DFT results

Task: estimate the DFT-PBEsol result for As1 Cs1 Zn1 [No. 187].
Answer: elastic Debye temperature 219.6 K

Task: estimate the DFT (r2SCAN) result for Fe1 Re3 Sc1 Ti1 [No. 160].
Answer: density of states within about 0.4 eV of the Fermi level 0.630 states/eV per atom, spin polarisation near the Fermi level 5.27 %, highest zone-centre vibration of the computed cell 320.9 cm⁻¹, largest spin moment on one atom 2.645 μB and energy of mixing from ScTiFe4 and ScTiRe4 in the F-43m structure -8.961 meV/atom

Q: What does DFT (r2SCAN) give for Cd2OSe [I-42d]?
A: The calculated band gap is 0.29 eV.

Task: estimate the hybrid DFT (HSE06) result for B2 rhodium aluminide [No. 221] (uniaxial strain ∥ [110]: +2%, transverse dimensions constant).
Answer: calculated band gap 0.00 eV

Task: estimate the DFT-PBEsol result for Ga1 In2 Sb3 [No. 44].
Answer: bulk modulus 45 GPa

Q: What does DFT-PBEsol give for Cs3KAu2AsP [Pm] (+2% biaxial strain in the (001) plane, other dimensions held)?
A: The energy relative to the unstrained cell is 2.972 meV/atom and the mean in-plane stress, positive in tension is 0.680 GPa.

Task: estimate the DFT (r2SCAN) result for Ga1 In1 O7 Zn4 [No. 194] (-2.4% (11-20) biaxial strain).
Answer: lattice constant c 32.05 Å, density 6.193 g/cm³, mean distance to the nearest neighbour 1.946 Å, shortest distance from Ga to its first shell of neighbours 1.890 Å, longest distance from Ga to its first shell of neighbours 1.939 Å and strain normal to the (11-20) plane 2.749 %
When unstrained Ga1 In1 O7 Zn4 (P63/mmc) is measured, a = 3.285, c = 32.906 Å (single crystal, single-crystal XRD).

Task: estimate the PET-MAD-S 1.6 (machine-learned potential) result for Cd1 Mg1 S1 Se1 [No. 1].
Answer: transverse speed of sound in a polycrystal 1.960 km/s and elastic Debye temperature 224.6 K

Q: What does GLLB-SC give for S1 Se3 Te1 Zn5 [No. 8]?
A: The calculated band gap is 1.74 eV.

Q: What does PET-MAD-S 1.6+D3(BJ) (machine-learned potential) give for Cd1 Li1 Rb1 Te2 [No. 119] (remark: without LO-TO splitting)?
A: The top optical phonon is 270 cm⁻¹.

Task: estimate the hybrid DFT (HSE06) result for Al3 Co1 Y2 [No. 8].
Answer: density of states within about 0.2 eV of the Fermi level 0.583 states/eV per atom

Q: What does DFT-PBEsol give for Cd2 Hg2 S1 Se2 Te1 [No. 38] (remark: without LO-TO splitting)?
A: The top optical phonon is 252 cm⁻¹.